Calculated properties

Crystal & Space group & Functional & Volume per atom [Å³ per atom] & measured \\
\hline
Sr4Au2In5 & P2/m & DFT-r2SCAN & 29.6 & - \\
Fe1 Ni1 O9 P2 Zn1 & Pnma, no. 62 & r2SCAN+U & 11.2 & - \\
F6 Fe1 Ge1 Rb2 & Immm, no. 71 & r2SCAN+U & 15.9 & - \\
Fe3 Lu2 Si5 & P4/mnc, no. 128 & DFT-r2SCAN & 13.9 & - \\
Bi6 Ca2 In1 & C2/m, no. 12 & r2SCAN+rVV10 & 30.9 & - \\
Li$_3$TaO$_4$ (trilithium tantalate) & I4/mmm, no. 139 & DFT-r2SCAN & 8.9 & Li3TaO4 (C2/c): volume = 9.43 Å³/atom (293 K, diffraction) \\
LaYCu4 & Immm & DFT-r2SCAN & 19.4 & - \\
K4 Pu3 Se8 Ti1 & R$\bar{3}$m, no. 166 & r2SCAN+rVV10 & 28.6 & - \\
Rb1 S4 Tl1 W1 & P2$_1$/m, no. 11 & r2SCAN+rVV10 & 29.6 & - \\
Bi3 La4 Ni4 Sb5 & P$\bar{4}$m2, no. 115 & r2SCAN+rVV10 & 24.9 & - \\
GaI2 & R3c & r2SCAN+rVV10 & 38.5 & volume = 39.97 Å³/atom (diffraction) \\
Bi1 Sb5 Sn4 & I4/mmm, no. 139 & r2SCAN+rVV10 & 29.1 & - \\
Pa1 Sb2 Se6 Tl2 & C2/m, no. 12 & r2SCAN+rVV10 & 31.0 & - \\
Rb3CmV2O8 & P-3m1 & DFT-r2SCAN & 18.0 & - \\
BaGa4Sb2O12 & I4/m & DFT-r2SCAN & 12.1 & - \\
C$_{12}$H$_8$Cl$_2$N$_2$O$_2$Os & Pc, no. 7 & r2SCAN+rVV10 & 12.1 & - \\
Au1 Pd1 Sr1 & C2/m, no. 12 & DFT-r2SCAN & 23.4 & - \\
HfS (hafnium monosulfide) & I4$_1$md, no. 109 & DFT-r2SCAN & 17.1 & - \\
In3 Na4 Ni1 O8 & R$\bar{3}$m, no. 166 & r2SCAN+U & 11.8 & - \\
Ca2 Mg1 Sr1 & P4mm, no. 99 & DFT-r2SCAN & 40.4 & - \\
Ga5 Pd3 Sr1 & Cmcm, no. 63 & DFT-r2SCAN & 18.9 & - \\
Br9 Cs3 Mn2 Pb1 & P$\bar{3}$m1, no. 164 & r2SCAN+U+rVV10 & 33.9 & - \\
C$_{12}$H$_{23}$BrO$_3$ & P$\bar{1}$, no. 2 & r2SCAN+rVV10 & 8.4 & - \\
Ge1 Ni2 Si1 & Pmn2$_1$, no. 31 & DFT-r2SCAN & 12.6 & - \\
Cu5AsBr12 & C2/m & r2SCAN+U+rVV10 & 25.1 & - \\
C6H16I2N2Pt & C2/c & r2SCAN+rVV10 & 10.6 & volume = 10.77 Å³/atom (100 K, diffraction) \\
O7 Rh1 Sr3 Ti1 & I4mm, no. 107 & DFT-r2SCAN & 13.0 & - \\
Ir6 V3 W1 & P2$_1$/m, no. 11 & DFT-r2SCAN & 14.0 & - \\
Ba1 Cu1 Pu1 Te3 & Cmcm, no. 63 & r2SCAN+rVV10 & 31.8 & - \\
Ca4 Pd5 Sc1 & P4/mmm, no. 123 & DFT-r2SCAN & 20.8 & - \\
Cr1 F6 Tl1 Zn1 & P312, no. 149 & r2SCAN+U & 16.3 & - \\
Ce1 N4 Th1 Ti1 & Cmcm, no. 63 & DFT-r2SCAN & 13.5 & - \\